First-principles data

| compound | space group | observed | functional | result |
|---|---|---|---|---|
| Co1 K1 O2 | Cmcm | - | r²SCAN+rVV10 | highest magnetic moment on any atom 1.57 Bohr magnetons; saturation magnetization 0.00 T; FM stabilisation energy against the most favourable competing order -112 meV per magnetic atom |
| Cl3 Cr1 K1 | I4/mcm | Cl3 Cr1 K1 (phase not stated): formation enthalpy -203.7 kcal/mol | r²SCAN+U | formation enthalpy -1.71 eV atom⁻¹ |
| LiRhBe4 | F-43m | - | DFT-PBE | net magnetization 0.00 μ_B/atom |
| Ba1 Br4 Cs1 In1 | Imma | - | DFT-r2SCAN | computed E_gap 3.55 eV |
| TmAuAl4Ge2 | R-3m | - | DFT-r2SCAN | cell volume per atom 19.4 Å³/atom |
| Nb1 O3 Sr1 | Fd-3m | - | DFT-r2SCAN | formation enthalpy -2.87 eV atom⁻¹ |
| Cs2 Mn1 Se2 | Ibam | - | r²SCAN+rVV10 | highest magnetic moment on any atom 4.21 Bohr magnetons; saturation magnetization 0.00 T; FM stabilisation energy against the most favourable competing order -126 meV per magnetic atom |
| cubic Rb2Se | - | - | derived from G0W0 with the Bethe-Salpeter equation (from r²SCAN) | computed absolute difference between the optical band gap and 3.1 eV 0.03 eV |
| Ag2 O4 W1 | Pbam | Ag2 O4 W1 (Fd-3m): band gap 3.21 eV (powder, diffuse reflectance) | DFT-HSE06 | computed E_gap 1.80 eV |
| As1 Bi1 Cd2 O6 | Cmc21 | - | DFT-r2SCAN | cell volume per atom 14.2 Å³/atom |
| Cl2 Cu3 H6 O6 Zn1 | P-3m1 | - | constrained RPA (on PBEsol's bands without spin) | energy needed to transfer an electron from one ion to another, normalized by its orbitals' broadening from hopping 4.24; U/W (cRPA, frontier d bands) 3.85; on-site Coulomb repulsion U in the frontier d bands from constrained RPA 3.1 eV |
| K4CrAgAs3 | P21/m | - | r²SCAN+rVV10 | density ρ 3.32 g/cc; ΔE vs. competing phases 35 meV per atom; cohesion energy 2.65 eV atom⁻¹ |
| Ca2 Fe1 P2 | Ibam | - | DFT-r2SCAN | density ρ 3.06 g/cc; ΔE vs. competing phases 17 meV per atom; cohesion energy 4.16 eV atom⁻¹ |
| Cm3NiPd2 | Cmcm | - | DFT-r2SCAN | cell volume per atom 22.3 Å³/atom |
| Hg1 Pd2 Rb1 Tl1 | I-4m2 | - | DFT-r2SCAN | density ρ 9.08 g/cc; ΔE vs. competing phases 123 meV per atom; cohesion energy 2.43 eV atom⁻¹; density of states at the Fermi level 0.33 per eV per atom |
| Bi1 Ce1 K1 O6 Sr1 | F-43m | - | DFT-r2SCAN | density ρ 6.04 g/cc; ΔE vs. competing phases 44 meV per atom; cohesion energy 4.95 eV atom⁻¹ |